{"formula": "MgAl", "sg": "R-3m", "case": "uniaxially strained by -3% along [1-100], zero transverse strain", "xc": "PBEsol", "remark": "without LO-TO splitting", "highest optical phonon frequency at Γ [cm⁻¹]": 314}
{"formula": "ordered Si0.375Ge0.625", "sg": "Pmm2", "case": "biaxially strained by +1.5% in the (100) plane", "xc": "r²SCAN", "remark": "without LO-TO splitting", "highest optical phonon frequency at Γ [cm⁻¹]": 448}
{"formula": "cinnabar-type HgTe", "case": "(0001) in-plane biaxial strain of +1%, no out-of-plane cell relaxation", "xc": "r²SCAN", "remark": "without LO-TO splitting", "highest optical phonon frequency at Γ [cm⁻¹]": 178, "experiment": "HgTe (zinc blende, F-43m): highest zone-centre phonon = 116 cm⁻¹ (film, 1.5 K, resonant Raman scattering)"}
{"formula": "GaAlO3", "sg": "R3c", "case": "-2% uniaxial strain along [0001]", "xc": "SevenNet-l3i5 (machine-learned potential)", "remark": "without LO-TO splitting", "highest optical phonon frequency at Γ [cm⁻¹]": 696}